Computed values

DFT (r2SCAN) predicts that AlGa3In2P6 (P3m1, trigonal) (remark: without LO-TO splitting) has an ω_max(Γ) of 453 cm-1.

hybrid DFT (HSE06) gives GaAl4P5 (I-4m2) a calculated band gap of 2.3 eV.

bond-order (force field) gives ZnTe (P6422, hexagonal) (-1.6% uniaxial strain parallel to [1-100]) (remark: doubtful: it relaxed to a cell whose proportions differ from the given one's by over 8%) a ΔE vs. the undeformed cell of 1.062 meV per atom and a uniaxial normal stress (compression negative) of -0.856 GPa.

PET-OMAD-S (machine-learned potential) predicts that SrZnSb (P63/mmc) has a single-crystal elastic constant C44 of 25.68 GPa, a VRH Poisson's ratio of 0.313, a vL (polycrystal) of 3.425 km s⁻¹, a S-wave velocity of the polycrystalline material of 1.786 km s⁻¹ and a Debye temperature from elastic wave velocities of 198.3 K.

r²SCANh gives 1T-HfSe2 (P-3m1, trigonal) (shear strain of +2.4% between the [1-100] and [11-20] directions) a calculated band gap of 1.2 eV. As measured, unstrained HfSe2 (P-3m1) has a band gap of 1.1 eV.

TM gives GaPt2Zr2Sb (I-42d, tetragonal) (remark: doubtful: it includes the strain energy of another functional's geometry) an enthalpy of formation of -1.0 eV per atom.

hybrid DFT (HSE06) gives V3ZrC4 (Pm-3m, cubic) (remark: without LO-TO splitting) an ω_max(Γ) of 831 cm-1.

hybrid DFT (HSE06) predicts that Ni5Sc (Cmmm, orthorhombic) (remark: doubtful) has a frequency of the lowest Γ-point optical mode (negative values denote imaginary frequencies) of -530.1 cm-1.

DFT-PBEsol predicts that GaAlAsBi (P3m1, trigonal) has an arithmetic mean of the Voigt and Reuss shear moduli of 27.11 GPa, a Young's modulus (Voigt–Reuss–Hill average) of 69.60 GPa, a single-crystal elastic constant C11 of 93.14 GPa, a single-crystal elastic constant C12 of 38.78 GPa, a single-crystal elastic constant C13 of 27.51 GPa and a single-crystal elastic constant C33 of 109.0 GPa.

r²SCAN+D3(BJ) predicts that Li2H6PtO6 (P-3, trigonal) has a calculated band gap of 3.1 eV.

DFT-PBEsol predicts that Pt3Nb (Pm-3m, cubic) (lattice parameters set to NbIr3 values) has a D(E) averaged from about 0.2 eV below to about 0.2 eV above EF of 1.253 states/eV per atom and a mean Fermi velocity ⟨vF⟩ of 2.722 10⁵ m/s.

PET-OMat-S+D3(BJ) (machine-learned potential) gives BaSe3 (P-421m, tetragonal) a directionally averaged lattice thermal conductivity κL at 300 K of 0.975 W/(m K), a κL (⊥ c, 300 K) of 0.952 W/(m K), a lattice thermal conductivity parallel to c (300 K) of 1.020 W/(m K) and a direction-averaged lattice contribution to the thermal conductivity at 300 K with every element isotopically pure of 0.980 W/(m K). When it is measured, the thermal conductivity is 1.07 W/(m K) (polycrystal, 295 K, total thermal conductivity of a semiconductor).

PET-OMAD-S (machine-learned potential) gives ZnSrO2 (R-3m, rhombohedral) (P = 6 GPa) a frequency of the lowest Γ-point optical mode (negative values denote imaginary frequencies) of 136.1 cm-1.

MS-B86bl gives beta-cristobalite SiO2 (I-42d) (+1.2% shear strain between [110] and [001]) a ΔE vs. the undeformed cell of 0.164 meV per atom and a shear stress component of 0.331 GPa.

r²SCAN+D3(BJ)-ATM predicts that ordered Ga2Te1.5Se1.5 (P1, triclinic) has a volume of 28 A^3/atom.

DFT (r2SCAN) gives CsLaTe2 (R3m) a volume of 44 A^3/atom.

DFT (r2SCAN) gives CaAg2SiS4 (I222) a calculated band gap of 0.9 eV.

r²SCAN+D3(BJ) gives Ga2CdTe4 (R-3m, rhombohedral) a D(E) averaged from about 0.2 eV below to about 0.2 eV above EF of 0.121 states/eV per atom.

MACE-MPA-0 (machine-learned potential) predicts that orthorhombic V2O5 (Pmmn, orthorhombic) (under uniaxial strain of +4.5% in the [010] direction, other dimensions fixed) (remark: doubtful: it relaxed to a cell whose proportions differ from the given one's by over 8%) has a ΔE vs. the undeformed cell of 12.59 meV per atom and a uniaxial normal stress (compression negative) of 6.191 GPa.

DFT-PBEsol gives SrNiAgGa (R3m) a frequency of the lowest Γ-point optical mode (negative values denote imaginary frequencies) of 79.48 cm-1.

WC predicts that Cd2HgZnTe4 (Cm) has a volume of 33 A^3/atom.

MACE-MPA-0 (machine-learned potential) predicts that ordered BeCdS0.5Te1.5 (P-4m2, tetragonal) has a bulk modulus of 50 GPa.

DFT-PBEsol predicts that GdTeSe2O (P4/nmm, tetragonal) (shear strain of +1.2% between the [100] and [001] directions) has a frequency of the lowest Γ-point optical mode (negative values denote imaginary frequencies) of 35.27 cm-1.

PBEsol+DMFT gives MnP-type PdSi (Pnma, orthorhombic) a largest local d moment surviving at long times in the paramagnet of 0.030 Bohr magnetons, a highest instantaneous on-site magnetic moment of the d electrons of 0.779 Bohr magnetons and a ratio of the quasiparticle effective mass to the band mass of 1.013.

DFT-PBEsol gives NbAg3Se3Te (R3m, rhombohedral) a single-crystal elastic constant C13 of 19.22 GPa, a single-crystal elastic constant C33 of 32.60 GPa, a single-crystal elastic constant C44 of 16.39 GPa, a VRH Poisson's ratio of 0.290, a vL (polycrystal) of 2.737 km s⁻¹ and a S-wave velocity of the polycrystalline material of 1.490 km s⁻¹.

PET-MAD-S 1.6 (machine-learned potential) gives GaCdPdBa (R3m, rhombohedral) a bulk modulus of 48 GPa.

DFT (LDA) predicts that Cu3K2RbAs2 (R-3m, rhombohedral) has a mh* (harmonic average over directions) of 0.597 m_0, an arithmetic mean of the Voigt and Reuss shear moduli of 16.47 GPa, a Young's modulus (Voigt–Reuss–Hill average) of 42.31 GPa, a single-crystal elastic constant C11 of 53.43 GPa, a single-crystal elastic constant C12 of 18.57 GPa and a single-crystal elastic constant C13 of 23.37 GPa.

MEAM (force field) predicts that Fe2Mn3 (P4/mmm, tetragonal) has a frequency of the lowest Γ-point optical mode (negative values denote imaginary frequencies) of 80.23 cm-1.

DFT-PBEsol gives Sr2Bi2S7 (Imma) a frequency of the lowest Γ-point optical mode (negative values denote imaginary frequencies) of -265.4 cm-1.

PET-MAD-S 1.6 (machine-learned potential) gives In6AsSb5 (Pmm2, orthorhombic) a Debye temperature from elastic wave velocities of 200.4 K.

DFT (r2SCAN) predicts that RhTa (P21/m, monoclinic) has a λ of 0.618 and an electronic mean free path ℓ at 300 K of 5.328 nm.

PET-OMAD-S (machine-learned potential) predicts that ordered ZnS0.75Te0.25 (R3m, rhombohedral) (-1.5% uniaxial strain parallel to [0001]) has a ΔE vs. the undeformed cell of 1.545 meV per atom and a uniaxial normal stress (compression negative) of -1.590 GPa.